DFT results

According to r2SCAN+U, SrBiFeTiO6 (space group R3) has a calculated band gap of 2.71 eV.
According to HSE06, KLaCr2O8 (space group P21/c) has a calculated band gap of 4.26 eV.
At the HSE06 level, RuP3 (space group P-1) shows a calculated band gap of 1.97 eV.
At the G0W0 with spin-orbit coupling level, Ga4GeSb2Te (space group I-42m) shows a calculated band gap of 0.72 eV.
At the r²SCAN level, Fe5Ni4 (space group I4/mmm) shows a calculated band gap of 0.00 eV.
At the HSE06 level, Bi7O5F11 (space group C2) shows a calculated band gap of 5.31 eV. As measured, Bi7O5F11 (C2) has a band gap of 4.05 eV (UV-vis diffuse reflectance).
At the HSE06 level, MnCr2Se4 (space group C2/m) shows a calculated band gap of 1.27 eV.
At the GW (G0W0 from r2SCAN) level, MgAlBO4 (space group Pnma) shows a calculated band gap of 10.07 eV.